Li4AgCuP2 [R3m] by PET-MAD-S 1.6 (machine-learned potential) -> elastic stiffness constant C44 26.14 GPa
HfZrTiN3 [P3m1] by PET-MAD-S 1.6 (machine-learned potential) -> elastic stiffness constant C44 177.2 GPa, Poisson's ratio (Voigt–Reuss–Hill average) 0.238, longitudinal sound velocity vl (polycrystalline) 6.757 km/s, polycrystalline transverse sound velocity 3.963 km/s, Debye temperature from elastic wave velocities 585.6 K
NiCoFe [#156] by PET-OMat-S (machine-learned potential) -> elastic stiffness constant C44 41.29 GPa, Poisson's ratio (Voigt–Reuss–Hill average) 0.349, longitudinal sound velocity vl (polycrystalline) 5.296 km/s, polycrystalline transverse sound velocity 2.552 km/s, Debye temperature from elastic wave velocities 383.0 K [lab value: NiCoFe (alloy, Fm-3m): Poisson's ratio = 0.34 (isotropic average from single-crystal sound velocities)]
LaSb2FeO6 [#146] by PET-OMat-S (machine-learned potential) (remark: doubtful: it relaxed to a cell whose proportions differ from the given one's by over 8%) -> elastic stiffness constant C44 12.76 GPa, Poisson's ratio (Voigt–Reuss–Hill average) 0.363, longitudinal sound velocity vl (polycrystalline) 4.126 km/s, polycrystalline transverse sound velocity 1.915 km/s, Debye temperature from elastic wave velocities 246.9 K